Compound & Symmetry & Case & Theory & Remark & Result & lab value \\
\hline
Cr3SrK4O12 & P-3 & - & HSE & - & calculated band gap 4.59 eV & - \\
Ca5P3(0001) slab & P63/mcm & - & r2SCAN+rVV10 & - & work function 2.61 eV & - \\
Ta3Sc & P63/mmc & - & r²SCAN & - & net moment 0.00 μB per atom & - \\
RuBa3O5 & Immm & - & r²SCAN & - & density 6.55 g/cm³; energy above competing phases 23 meV/atom; cohesive energy 5.33 eV/atom; states at Fermi level 0.11 per eV per atom & - \\
CoGeS3 & C2221 & - & r²SCAN & - & net moment 0.00 μB per atom & - \\
Sn2GeSi & C2/c & - & r²SCAN & - & density 4.91 g/cm³; energy above competing phases 39 meV/atom; cohesive energy 3.73 eV/atom; states at Fermi level 0.00 per eV per atom & - \\
iron(II) oxide & P42/mmc & - & r2SCAN+U & - & density 4.90 g/cm³; energy above competing phases 65 meV/atom & FeO (cubic, Fm-3m): density 6 g/cm³ (298 K) \\
TaAu2F3 & C2/c & - & r²SCAN & - & energy of formation -2.03 eV per atom & - \\
Mn3BaS4 & Ama2 & - & r²SCAN & - & largest atomic moment 4.12 μB; magnetisation 0.00 T; lead of parallel spins over the best other order -206 meV per magnetic atom & - \\
InAg3GeO5 & Cmcm & - & r²SCAN & - & density 7.22 g/cm³; energy above competing phases 41 meV/atom; cohesive energy 3.96 eV/atom; states at Fermi level 0.05 per eV per atom & - \\
SnZnAu3Fe3Mo & P4mm & - & r²SCAN & the magnetic order is undecided & net moment 0.90 μB per atom & - \\
Zn3Cd2Ru4Zr3Sc6 & P-3m1 & - & r2SCAN+rVV10 & - & shear modulus 56 GPa; Young's modulus 144 GPa & - \\
IrCuO2 & R-3m & - & r²SCAN & - & density 11.33 g/cm³; energy above competing phases 161 meV/atom; cohesive energy 4.75 eV/atom; states at Fermi level 0.43 per eV per atom & - \\
LuFeBC & Pmc21 & - & r²SCAN & - & largest atomic moment 2.02 μB; magnetisation 0.48 T; size of the spin polarisation at Fermi level 26 %; lead of parallel spins over the best other order 33.2 meV per magnetic atom & - \\
LaPaB8 & P42/mnm & - & GGA-PBEsol & - & shear modulus 182 GPa; Young's modulus 419 GPa & - \\
TiTeF8 & P21/c & - & r2SCAN+rVV10 & - & volume 14.3 Å³ per atom & - \\
GaZnN2 & R-3m & - & r²SCAN & - & density 5.62 g/cm³; energy above competing phases 310 meV/atom; cohesive energy 3.50 eV/atom & - \\
CoSn2Si2 & C2/m & - & r²SCAN & - & volume 19.3 Å³ per atom & - \\
CdHgS2 & I-42d & - & G₀W₀@r2SCAN (with r2SCAN's spin-orbit coupling added) & - & calculated excess of the least direct gap over the band gap by G0W0 with spin-orbit coupling 0.00 eV & - \\
PdAs4 & P21/c & - & r²SCAN & - & volume 20.4 Å³ per atom & - \\
ramsdellite MnO2 & Pnma & (110) surface & r2SCAN+U & - & surface energy 1.00 J/m² & - \\
Ir2RuO7 & P42/mmc & - & r2SCAN+rVV10 & - & volume 12.1 Å³ per atom & - \\
cubic perovskite potassium nickel trifluoride & - & - & r2SCAN+U & - & bulk modulus 86 GPa & bulk modulus 85 GPa (from the measured elastic constants of Rousseau et al. 1974) \\
NbNa2Se3 & P-1 & - & r2SCAN+rVV10 & - & largest atomic moment 0.70 μB; magnetisation 0.09 T; lead of parallel spins over the best other order 5 meV per magnetic atom & - \\
YMo5 & P4/mmm & - & r²SCAN & - & volume 17.4 Å³ per atom & - \\
Ni2VO4 & I41/amd & - & r2SCAN+U & - & net moment 0.43 μB per atom & - \\
NiFeP & P-62m & - & r²SCAN & - & volume 11.2 Å³ per atom & - \\
PdMgSr4Si2 & I4/mcm & - & r²SCAN & - & excess of the states just below the Fermi level over those just above -57 %; density of states on the side that has fewer 0.09 per eV per atom & - \\
InPa2Sb & I4/mmm & - & r²SCAN & - & net moment 0.71 μB per atom & - \\
SnCoNiCuS4 & P1 & - & r2SCAN+rVV10 & - & volume 18.8 Å³ per atom & - \\
PdNiBa2O5 & C2/m & - & r2SCAN+U & - & density 6.52 g/cm³; energy above competing phases 67 meV/atom & - \\
La4MgMo2O12 & P-1 & - & derived from the RPA on the spins' coupling (on r2SCAN+U's orbitals) & - & lead of the best antiparallel order over parallel spins by the RPA 3 meV per magnetic atom & - \\